With DFT-r2SCAN, we obtain for RhCu (P-6m2) a density of states within about 0.2 eV of the Fermi level of 0.987 states/eV per atom, a mean Fermi velocity of 3.807 10⁵ m/s, a spin polarisation near the Fermi level of -47.23 % and a largest spin moment on one atom of 0.580 μB.
With DFT-PBEsol, we obtain for scheelite-type BaMoO4 (I41/a) a volume of 16.3 Å³ per atom. Experiment gives it a volume of 16.67 Å³/atom (298 K, diffraction).